We ran r2SCAN+rVV10 on AuSe$_3$SnY (space group Pnma, no. 62) and found that its mean atomic volume is 26.3 A^3/atom.

When B$_2$Ni$_7$Y$_3$ (space group P6$_3$/mmc, no. 194) is calculated with r²SCAN, the mean atomic volume is 13.1 A^3/atom.

When CeLi$_2$NdO$_2$Te$_2$ (space group P4mm, no. 99) is calculated with r²SCAN, the mean atomic volume is 21.0 A^3/atom.

We ran r2SCAN+U on F$_6$In$_2$NaV (space group R-3m, no. 166) and found that its mean atomic volume is 15.2 A^3/atom.

When CrS$_3$Y (space group Pnma, no. 62) is calculated with r²SCAN, the mean atomic volume is 18.2 A^3/atom.

When CuGa$_3$La$_2$ (space group Fmmm, no. 69) is calculated with r²SCAN, the mean atomic volume is 23.2 A^3/atom.

We ran r²SCAN on CoCrFe$_4$ (space group P4/mmm, no. 123) and found that its mean atomic volume is 11.7 A^3/atom.

When Ba$_2$KO$_6$W (space group P2$_1$/c, no. 14) is calculated with r²SCAN, the mean atomic volume is 16.8 A^3/atom.

We ran r²SCAN on Ag$_4$Pt$_7$ (space group Cm, no. 8) and found that its mean atomic volume is 15.9 A^3/atom.

We ran r²SCAN on MoTa$_4$ (space group I4/m, no. 87) and found that its mean atomic volume is 17.5 A^3/atom.

When PdSiU (space group Pnma, no. 62) is calculated with r²SCAN, the mean atomic volume is 19.2 A^3/atom.

We ran r²SCAN on B$_3$IrW$_3$ (space group Cmcm, no. 63) and found that its mean atomic volume is 11.1 A^3/atom.

Measurements on RhSb2 (P21/c) find a volume of 21.58 Å³/atom (diffraction). We ran r²SCAN on RhSb$_2$ (space group Pnnm, no. 58) and found that its mean atomic volume is 22.2 A^3/atom.

When As$_2$Ba$_4$Cl (space group R-3m, no. 166) is calculated with r2SCAN+rVV10, the mean atomic volume is 43.1 A^3/atom.

When CaGa$_9$Sc$_2$ (space group P4/mmm, no. 123) is calculated with r²SCAN, the mean atomic volume is 17.8 A^3/atom.

We ran r2SCAN+rVV10 on TlDySe2 (space group R-3m) and found that its mean atomic volume is 28.4 A^3/atom.

When NaPa$_2$Te$_6$Tl$_3$ (space group C2/m, no. 12) is calculated with r2SCAN+rVV10, the mean atomic volume is 35.3 A^3/atom.

When ordered CrTeBr$_{0.5}$Cl$_{0.5}$ (space group Pmm2, no. 25) is calculated with r2SCAN+rVV10, the mean atomic volume is 25.4 A^3/atom.

We ran r²SCAN on BiCuF$_2$S (space group Cmcm, no. 63) and found that its mean atomic volume is 17.7 A^3/atom.

We ran r2SCAN+rVV10 on Cl$_5$NaPt (space group C2/c, no. 15) and found that its mean atomic volume is 23.3 A^3/atom.

When Ca$_3$NiSb$_3$ (space group C2/m, no. 12) is calculated with r2SCAN+rVV10, the mean atomic volume is 25.8 A^3/atom.

When PdSn$_5$ (space group I4/mcm, no. 140) is calculated with r²SCAN, the mean atomic volume is 25.5 A^3/atom.

We ran r²SCAN on EuO$_6$PtSr$_2$ (space group P2$_1$/c, no. 14) and found that its mean atomic volume is 14.1 A^3/atom.

We ran r²SCAN on K$_4$O$_{12}$PbPu$_3$ (space group Im-3m, no. 229) and found that its mean atomic volume is 16.0 A^3/atom.